Simulation summary

With DFT-PBEsol, we obtain for the (110) surface of Cs2HfCl6 in Fm-3m (10.9 Å film) an ionization energy of 7.13 eV. Calculations on Ta5NbN6 in Pmm2 with DFT (r2SCAN) yield a lattice constant a of 2.942 Å, a lattice constant b of 8.661 Å and a lattice constant c of 5.097 Å. With MACE-MPA-0 (machine-learned potential), we obtain for MoSi6W2 in C222 a lowest optical phonon at the zone centre (negative if imaginary) of 126.7 cm⁻¹. Calculations on Al3Cu2 in C2/m with DFT-PBEsol yield a volume of 13.8 Å³/atom. With DFT (LDA), we obtain for the (010) surface plane of marcasite-type nickel diarsenide (14.4 Å film) a density of states within about 0.2 eV of the Fermi level of 0.427 states/eV per atom. With DFT-PBEsol, we obtain for the (101) surface plane of As2Co2Sr in I4/mmm (7.4 Å film) a mean distance to the nearest neighbour of 2.428 Å, a distance between the film's outermost nuclei of 6.274 Å and a shortest distance between two atoms of 2.217 Å. With DFT (LDA), we obtain for Mn(Fe) (4-fold site) in B2Fe5Si in I4/mcm (10% Mn) a density of states within about 0.4 eV of the Fermi level of 1.109 states/eV per atom, a spin polarisation near the Fermi level of -18.58 %, a net spin moment of the cell of 10.42 μB and a largest spin moment on one atom of 1.349 μB. Calculations on Ti3CN2 in P21/m with DFT-PBE yield a calculated band gap of 0.00 eV. Calculations on CHfNZr in R3m with DFT (r2SCAN) yield an energy of formation of -1.57 eV/atom. Calculations on S(As) (6-fold site) in a sheet of diarsenic tritelluride (1 in 12) with DFT-PBEsol yield a work function of 4.17 eV. With DFT (r2SCAN), we obtain for HgP4 in P21/c a lattice constant a of 5.504 Å, a lattice constant b of 5.259 Å and a lattice constant c of 7.834 Å. With HSE06@PBE, we obtain for the (11-20) surface of MgZn3O4 in P3m1 (6.6 Å film) a calculated smallest direct gap of 3.492 eV. In the lab, Mg0.25Zn0.75O (alloy, wurtzite, P63mc) shows a band gap of 3.8 eV (film, 300 K, optical absorption). Calculations on AsClTa in R3m with DFT (r2SCAN) (remark: doubtful: it includes the strain energy of another functional's geometry) yield an energy of formation of -0.57 eV/atom. Calculations on a (0001) film of VSi2 (about 10 Å thick, with Ta for the outermost V) with WC (remark: doubtful) yield a density of states within about 0.2 eV of the Fermi level of 0.688 states/eV per atom. Calculations on the (010) surface plane of ordered LiCl0.75Br0.25 in C2/m (7.3 Å film) with DFT-PBEsol (remark: doubtful) yield a mean distance to the nearest neighbour of 2.378 Å and a shortest distance between two atoms of 2.332 Å. With PET-OMat-S (machine-learned potential), we obtain for ordered Sc0.6Al0.1In0.3N in Amm2 a highest zone-centre vibration of the computed cell of 640.2 cm⁻¹ and an energy of mixing from Sc3In2N5 and Sc3Al2N5 in the I4/mmm structure of 11.55 meV/atom.